First-principles data

Compound; Space group; Case; measured; Method; Remark; Result
KLi2IrH6; No. 164; -; -; HSE06 hybrid DFT; -; formation energy from the elements -0.49 eV/atom
Li4Sr4Bi3Sb; I4mm; -0.75% uniaxial strain along [100]; -; GW (G0W0@r2SCAN); -; theoretical lowest direct band-gap energy E_dir 1.479 eV
ordered GaSi0.5Ge0.5O3; No. 157; at 3 GPa; -; r2SCAN meta-GGA; -; atomic volume 11.8 Å3/atom
Pd2CuIn; No. 123; -; -; rMS-RPBEl; -; theoretical VBM–CBM gap 0.00 eV
infinite-layer nickelate GdNiO2; -; -; -; DFT (PBEsol); -; "c12 170.4 GPa; c13 72.13 GPa; c33 266.8 GPa; c44 50.61 GPa; maximum spin magnetic moment on a single atom 6.850 Bohr magnetons; isotropic Poisson ratio (VRH) 0.304"
Mn2Fe3Pd2Ni3; No. 123; -; -; HISS; -; theoretical VBM–CBM gap 0.00 eV
HfCrIr6; No. 123; -; -; mTASK; -; magnetic moment per atom 0.00 μ_B/atom
RhCo6; C2/m; -; -; r2SCAN meta-GGA; -; "minimum first-shell coordination distance d_min of Co 2.454 Å; longest center-to-vertex distance in the Co coordination polyhedron 2.601 Å"
S; P21/c; -3.6% biaxial strain in the (100) plane, other dimensions held; -; HSE06+D3(BJ); -; theoretical lowest direct band-gap energy E_dir 3.291 eV
MgAgAlTe3; No. 8; -; -; HSE06 hybrid DFT; -; atomic volume 31.8 Å3/atom
C5H4N2O3S2; No. 2; at 1 GPa; C5H4N2O3S2 (P-1) at ambient pressure: volume = 11.38 Å³/atom (293 K, diffraction); HSE06+D3; -; atomic volume 10.5 Å3/atom
Ni2Co3Ge; P-3m1; -; -; DFT (PBEsol); -; "electronic density of states near the Fermi level (within about 0.2 eV) 1.439 states/eV per atom; spin polarization around the Fermi energy -62.22 %; maximum spin magnetic moment on a single atom 1.260 Bohr magnetons; magnetocrystalline anisotropy energy (MAE, easy axis positive) -0.134 meV per atom; magnetocrystalline anisotropy energy per unit volume (positive values favor an easy axis) -1.999 MJ/m³; orbital part of the moment on the most strongly magnetic element 0.031 Bohr magnetons"
C2H6Cd; No. 14; -; -; r2SCAN+D3(BJ); without LO-TO splitting; top zone-centre optical mode 3129 cm-1
Ti3Re8Al; P3m1; -; -; MACE-MPA-0 (machine-learned potential); -; formation energy from the elements -0.15 eV/atom
CsHg2GaTe4; No. 23; fixed CsHg2InTe4 cell; -; DFT (PBEsol); -; Debye characteristic temperature from elastic data 101.4 K
Zr4WMn5; No. 123; fixed Ti4WMn5 cell; -; rev-vdW-DF2; -; magnetic moment per atom 0.07 μ_B/atom
Zr2TiRh3; No. 71; [001] axis strained uniaxially by +3%; -; r2SCAN meta-GGA; -; "electronic density of states near the Fermi level (within about 0.2 eV) 0.396 states/eV per atom; E_strained − E_unstrained 7.527 meV per atom; stress along the uniaxial loading direction (positive for tension) 4.896 GPa"
Ca6Cd2N; Fm-3m; -0.5% biaxial strain in the (111) plane; -; r2SCAN meta-GGA; -; "electronic density of states near the Fermi level (within about 0.2 eV) 0.721 states/eV per atom; E_strained − E_unstrained 0.331 meV per atom; avg. in-plane stress (+ = tension) -0.373 GPa"
ZnMoF6; No. 148; -; -; AM05; -; magnetic moment per atom 0.25 μ_B/atom
rhombohedral In2O3; -; [1-100] axis strained uniaxially by -3%; In2O3 (Ia-3): optical gap = 3.75 eV (direct, undoped); DFT (PBEsol); -; theoretical lowest direct band-gap energy E_dir 1.103 eV
ordered TaWS3.5Te0.5; No. 156; -; -; OFR2; -; theoretical VBM–CBM gap 0.00 eV
Cr5Te6Se2; No. 12; -; -; OFR2; doubtful: it includes the strain energy of another functional's geometry; formation energy from the elements -0.40 eV/atom
TiBi; P213; on the lattice of ZrBi; -; vdW-DF-cx; -; electronic density of states near the Fermi level (within about 0.2 eV) 0.764 states/eV per atom
Ir4In3Pb3; No. 10; -; -; DFT (PBEsol); -; bulk modulus B 131 GPa
Nb2WSiGe5; No. 5; -; -; LAK; doubtful: it includes the strain energy of another functional's geometry; formation energy from the elements -0.09 eV/atom
Sc6FeAg2; No. 38; +1.6% (010) biaxial strain; -; DFT (PBEsol); -; atomic volume 20.2 Å3/atom
Hf2WAl2Ga; No. 12; +2.25% shear, axes [001] and [010]; -; PET-MAD-S 1.6 (machine-learned potential); -; "E_strained − E_unstrained 2.094 meV per atom; shear stress 1.778 GPa"
Mg2TaN3; No. 12; -; -; DSH; -; theoretical VBM–CBM gap 2.45 eV
Cd3Mg3S4Se2; No. 12; -; -; MACE-MPA-0+D3(BJ) (machine-learned potential); -; formation energy from the elements -1.02 eV/atom
CsVCl6; No. 12; -; -; MS-B86bl; doubtful: it relaxed to a cell whose proportions differ from the given one's by over 8%; E − E(R-3m) -0.68 meV per atom
Ba4ZrAgO8; Cmmm; -; -; DFT (PBEsol); -; electronic density of states near the Fermi level (within about 0.4 eV) 0.177 states/eV per atom
CO2; No. 167; -; -; TASK; -; theoretical lowest direct band-gap energy E_dir 9.464 eV